First-principles data

Within DFT-PBEsol, AlBeLuO4 in Pnma is found to have a volume of 10.1 Å³/atom. Be2CuGaTe4 in I-42m was studied in r²SCAN+rVV10, where its volume equals 24.6 Å³/atom. Within MS2, Sr3Zn3Ge4O14 in P1 is found to have a volume of 14.4 Å³/atom. NbO3Rb in P4mm was studied in DFT-r2SCAN, where its volume equals 16.2 Å³/atom. Measurements on NbO3Rb (P-1) find a volume of 17.27 Å³/atom (diffraction). C2Hf3Pb2 in P-3m1 was studied in DFT-r2SCAN, where its volume equals 18.9 Å³/atom. Within DFT-r2SCAN, Al2MgO24Si10 in P1 is found to have a volume of 21.7 Å³/atom. Within r²SCAN+rVV10, Ba3Ir4Mg4 in I4/mmm is found to have a volume of 23.3 Å³/atom. LiFeCrO4 in Pnma was studied in r²SCAN+U, where its volume equals 10.5 Å³/atom.